Simulation summary

crystal & space group & case & measured & method & calculated E$_{g}$^dir [eV] \\
\hline
In$_{2}$GaAlN$_{4}$ & Pm, monoclinic & +2% strain along [001], no Poisson relaxation & - & PBEsol & 0.560 \\
GaTiTaO$_{6}$ & P4$_{2}$nm, tetragonal & pressure: 7.5 GPa & - & GLLB-SC & 3.989 \\
ZrSn$_{3}$O$_{8}$ & P2, monoclinic & - & - & PBE & 2.175 \\
Sr$_{2}$Br$_{3}$I & P$\bar{6}$m2, hexagonal & (10$\bar{1}$0) biaxial strain, ε$_{∥}$ = +2.25%, ε$_{⊥}$ = 0 & - & HSE06@PBE & 3.982 \\
cubic CaTiO$_{3}$ & - & - & CaTiO3 (orthorhombic perovskite, Pnma): smallest direct gap 3.5 eV (Gamma-Gamma, approximate) & PBE & 2.427 \\
Bi$_{2}$Se$_{2}$Te & - & 2D form, biaxially strained in plane by -1.6% & - & HSE06@PBE & 1.996 \\
HfGeSi$_{2}$N$_{4}$O$_{2}$ & P1, triclinic & - & - & HSE06@PBE & 5.114 \\
ScZnAlC2 & P-4m2 & at 12 GPa & - & PBE & 0.482 \\
K$_{6}$ZnS$_{4}$ & P6$_{3}$mc, hexagonal & - & - & HSE06@PBE & 2.976 \\
BiSc$_{2}$F$_{9}$ & Cmmm, orthorhombic & constrained to the YSc$_{2}$F$_{9}$ lattice & - & HSE03 & 5.812 \\
WMoS$_{4}$ & P$\bar{6}$m2, hexagonal & - & WMoS4 (alloy, P63/mmc): smallest direct gap 1.92 eV (80 K, reflectance) & PBE+D3(BJ) & 1.545 \\
CdGa$_{2}$S$_{4}$ & Cccm, orthorhombic & - & CdGa2S4 (thiogallate, I-4): smallest direct gap 3.25 eV (300 K, forbidden transition, optical) & PBEsol & 0.991 \\
B$_{2}$O$_{3}$ & R$\bar{3}$c, rhombohedral & - & - & HSE06@PBE & 6.901 \\
SiO$_{2}$ & P6$_{2}$22, hexagonal & -1.2% equibiaxial strain in (10$\bar{1}$0) & unstrained SiO2 (P42/mnm): optical gap 8.75 eV (single crystal, 290 K, optical absorption threshold) & PBEsol & 5.782 \\
Cd$_{3}$Hg$_{2}$S$_{3}$Se$_{2}$ & R3m, rhombohedral & (0001) biaxial strain, ε$_{∥}$ = -1.5%, ε$_{⊥}$ = 0 & - & HSE06+D3(BJ) & 0.658 \\
Sr$_{2}$ZrTiO$_{6}$ & P4mm, tetragonal & - & - & PBE & 2.359 \\